Simulation summary

Q: What does TPSS give for SrZrO3 (R-3c)?
A: The volume is 14.1 Å^3/atom.
Experimentally, SrZrO3 (Pnma) has a volume of 13.79 Å³/atom (diffraction).